Simulation summary

We ran revPBE+D3 on D022 vanadium trialuminide (#139) and found that its atomic volume is 14 Å3/atom. When NaNO2 (Imm2) is calculated with rVV10, the C33 is 73.8 GPa, the C44 is 13.5 GPa and the C66 is 9.1 GPa. When ZrSeS (#156) (r2SCAN+rVV10 optimized structure) is calculated with LC-ωPBE, the calculated band gap is 5.7 eV. As measured, ZrSeS (P-3m1) has a band gap of 1.46 eV (single crystal, n-type, approximate). We ran BLYP on β-palladium hydride (remark: from a calculation that gave no moduli) and found that its C11 is 141 GPa, its C12 is 146 GPa, its C13 is 146 GPa, its C33 is 141 GPa, its C44 is 47.8 GPa and its C66 is 47.8 GPa. When zinc-blende aluminum phosphide (#216) is calculated with r2SCAN+D3, the static εr is 9. When AlP (F-43m) is measured, the static permittivity is 9.8 (zincblende). When hexagonal close-packed osmium is calculated with r2SCAN+rVV10, the longitudinal sound speed is 6.03 km/s, the transverse elastic wave velocity is 3.56 km/s and the Debye temperature θD is 488 K. In the lab, it shows a longitudinal speed of sound of 5750 m/s (polycrystal, 293 K), a transverse speed of sound of 3340 m/s (hcp) and a Debye temperature of 500 K (compiled low-temperature limit). We ran r2SCANh on cubic hafnium(IV) nitride (#220) and found that its calculated smallest direct band-gap energy Eg,dir is 1.96 eV. Experiment gives it a band gap of 2.05 eV (soft X-ray absorption and emission spectroscopy). When LaCoGe3 (#107) is calculated with vdW-DF3-opt2, the atomic volume is 19 Å3/atom. Measurements on LaCoGe3 (I4mm) find a volume of 18.67 Å³/atom (diffraction).